{"formula": "cubic BaTiO₃", "sg": "Pm3̄m", "case": "constrained to the PbTiO₃ lattice", "xc": "HSE06", "calculated smallest direct gap [eV]": 3.248, "measured": "unstrained BaTiO3 (Pm-3m): band gap = 3.41 eV (thermal gap from high-temperature equilibrium conductivity (above 600 C), conductivity minimum vs PO2)"}
{"formula": "orthorhombic Ti₂NbVO₈", "sg": "Cmm2", "case": "3 GPa", "xc": "PBEsol", "volume [Å³ per atom]": 10}
{"formula": "KCu4Se3", "sg": "P4/mmm", "xc": "r²SCAN", "lattice constant a [Å]": 3.969, "lattice constant c [Å]": 9.860, "density [g/cm³]": 5.667, "mean distance to the nearest neighbour [Å]": 2.557, "shortest distance from Cu to its first shell of neighbours [Å]": 2.415, "longest distance from Cu to its first shell of neighbours [Å]": 2.807, "measured": "a = 4.018, c = 9.72 Å"}
{"formula": "trigonal MgZnO₂", "sg": "P3m1", "case": "ordered, space group P3m1, 25% unlike pairs", "xc": "PBE", "volume [Å³ per atom]": 12}
{"formula": "Na2LaYO4", "sg": "C2/m", "case": "-2% uniaxial strain along [100]", "xc": "PBEsol", "mean electron mass [electron masses]": 0.45}
{"formula": "hexagonal InGaS₂", "sg": "P6₃mc", "case": "(0001) plane strained biaxially by +1.5%", "xc": "r2SCAN+D3(BJ)", "volume [Å³ per atom]": 24}
{"formula": "cubic FePt", "sg": "Pm3̄m", "xc": "PBE", "remark": "not the ground state; doubtful: it includes the strain energy of another functional's geometry", "energy of formation [eV per atom]": -0.1, "measured": "FePt (P4/mmm): formation enthalpy = -46 kJ/mol (high-temperature direct synthesis calorimetry)"}
{"formula": "orthorhombic Ag₅InSnSb", "sg": "Pmm2", "case": "+3% biaxial strain in (001), no Poisson relaxation", "xc": "PBEsol", "remark": "doubtful", "energy relative to the unstrained cell [meV/atom]": 12.04}
{"formula": "orthorhombic Sr₂SnS₄", "sg": "Ama2", "case": "(010) plane strained biaxially by -2.4%", "xc": "PBEsol", "lattice constant a [Å]": 9.708, "lattice constant b [Å]": 10.47, "lattice constant c [Å]": 7.036, "density [g/cm³]": 3.923, "mean distance to the nearest neighbour [Å]": 2.521, "shortest distance from S to its first shell of neighbours [Å]": 2.385, "measured": "Sr2SnS4 (Ama2): a = 9.977, b = 10.311, c = 7.243 Å (diffraction, on the paper's own axes); unstrained Sr2SnS4 (orthorhombic): density = 3.66 g/cm³ (alternative orthorhombic cell, X-ray density)"}
{"formula": "TaS2", "sg": "R-3m", "xc": "LDA (VWN)+SOC", "density of states within about 0.2 eV of the Fermi level [states/eV per atom]": 0.500, "mean Fermi velocity [10⁵ m/s]": 5.216}
{"formula": "monoclinic MgZn₃O₄", "sg": "Cc", "case": "(001) plane strained biaxially by -1%", "xc": "GLLB-SC", "hole mass (harmonic mean over directions) [m_e]": 1.011}
{"formula": "tetragonal CoNiSnSi", "sg": "P4mm", "xc": "r²SCAN", "remark": "doubtful", "density of states within about 0.2 eV of the Fermi level [states/eV per atom]": 0.522}